Task: estimate the HSE12 result for Mg6Te5Se in C2/m.
Answer: V/N 25.1 Å³ per atom

Q: What does r2SCAN meta-GGA give for Sr3PdAl3Ge2 in P-62m?
A: The V/N is 23.1 Å³ per atom.

Q: What does DFT-LDA give for AlGaSeSTe in Cc?
A: The V/N is 25.7 Å³ per atom.

Q: What does r2SCAN+D3(BJ) give for HfPt2Se3Te3 in Cm?
A: The V/N is 25.4 Å³ per atom.

Task: estimate the PET-OMAD-S (machine-learned potential) result for WRu2Ga in P4/mmm.
Answer: V/N 13.9 Å³ per atom

Task: estimate the DFT (PBEsol) result for Nb2PdSi2 in P4/mbm.
Answer: V/N 14.9 Å³ per atom

Q: What does MACE-MPA-0 (machine-learned potential) give for La9Co2NiBi3 in P-3m1?
A: The V/N is 30.1 Å³ per atom.

Task: estimate the HSE06 hybrid DFT result for RhPt2Al4 in C2/m.
Answer: V/N 15.0 Å³ per atom

Task: estimate the r2SCAN+D3(BJ)-ATM result for ordered Cd0.6Hg0.4Se0.2Te0.8 in R3m.
Answer: V/N 33.6 Å³ per atom

Q: What does r2SCAN meta-GGA give for K2SrZn2SeS3 in Cm?
A: The V/N is 26.1 Å³ per atom.

Q: What does MACE-MPA-0 (machine-learned potential) give for Hf4NbZn5 in P4/mmm?
A: The V/N is 17.5 Å³ per atom.

Task: estimate the r2SCAN+SOC result for VIr3 in P6_3/mmc.
Answer: V/N 13.8 Å³ per atom
Measurements on VIr3 (Pm-3m) find a volume of 13.83 Å³/atom (diffraction).

Q: What does r2SCAN meta-GGA give for Hf2ZrFe in Cmc2_1 (remark: doubtful)?
A: The V/N is 19.3 Å³ per atom.

Q: What does PET-OMAD-S (machine-learned potential) give for Ca3SiN3 in R-3?
A: The V/N is 15.1 Å³ per atom.

Q: What does DFT-LDA give for LaBiIn2O6 in Pmn21?
A: The V/N is 13.6 Å³ per atom.

Q: What does r2SCAN meta-GGA give for BaPt2P in Fddd?
A: The V/N is 26.2 Å³ per atom.